orthorhombic MgLaCsTe2S (Cmcm, orthorhombic) was studied in r²SCAN, where its magnetic moment per atom equals 0.00 μB per atom. Within r2SCAN+rVV10, CsFeCl4 (I41/a) is found to have a calculated density of 2.78 g cm⁻³, an energy above the convex hull of competing phases of 26 meV per atom and an atomization energy per atom of 3.45 eV atom⁻¹. Experiment gives CsFeCl4 (BaSO4 type, Pnma) a density of 2.74 g/cm³ (single crystal). Within r2SCAN+rVV10, Cs2Zn3S4 (Ibam) is found to have a calculated density of 4.34 g cm⁻³ and an atomization energy per atom of 3.29 eV atom⁻¹. Measurements on Cs2Zn3S4 (Ibam) find a density of 4.22 g/cm³ (Cs2Mn3S4 type, directly measured density). Rh2I5Cl (Cc) was studied in r2SCAN+rVV10, where its ΔHf equals -0.44 eV atom⁻¹. orthorhombic Zn2NI (Pnma, orthorhombic) was studied in GGA-PBE, where its calculated density equals 5.53 g cm⁻³, its energy above the convex hull of competing phases equals 11 meV per atom and its atomization energy per atom equals 2.42 eV atom⁻¹. orthorhombic AuNaS (Fddd, orthorhombic) was studied in r2SCAN+rVV10, where its calculated density equals 6.27 g cm⁻³, its energy above the convex hull of competing phases equals -10 meV per atom and its atomization energy per atom equals 3.42 eV atom⁻¹. cubic calcium dioxide (Pa-3, cubic) was studied in r²SCAN, where its r2SCAN electronic dielectric constant equals 3.02. NdBiO2Br2 (P4mm) was studied in rev-vdW-DF2 (remark: 4f moments left out), where its magnetic moment per atom equals 0.00 μB per atom. Y3SbTe2Cl2 (Cmmm) was studied in r2SCAN+rVV10, where its volume per atom equals 31.1 Å3/atom. monoclinic Sn3Na2 (P21/m, monoclinic) was studied in r²SCAN, where its ΔHf equals -0.12 eV atom⁻¹. triclinic Cu2BH3S4 (P1, triclinic) was studied in an optimally tuned hybrid (PBE-based), where its tuned short-range Hartree–Fock exchange fraction equals 26.7 % and its spread Ω of the Wannier function used in the optimal tuning equals 0.61 Å². orthorhombic Bi2RbF7 (Cmm2, orthorhombic) was studied in r²SCAN, where its calculated density equals 5.86 g cm⁻³, its energy above the convex hull of competing phases equals 27 meV per atom and its atomization energy per atom equals 3.84 eV atom⁻¹. SrCa(O2)2 (I41/a) was studied in HSE, where its theoretical direct band gap equals 5.36 eV, its calculated density equals 3.84 g cm⁻³ and its energy above the convex hull of competing phases equals 42 meV per atom. Within r2SCAN+U, Rb8Mn4F19 (Pm-3m) is found to have a theoretical direct band gap of 2.27 eV. tetragonal cobalt(IV) oxide (I-42d, tetragonal) was studied in r2SCAN+U, where its volume per atom equals 19.1 Å3/atom. As measured, CoO2 (Cm) has a volume of 10.12 Å³/atom (diffraction). tetragonal V2OsO6 (P-421m, tetragonal) was studied in r²SCAN, where its theoretical electronic band gap equals 0.00 eV.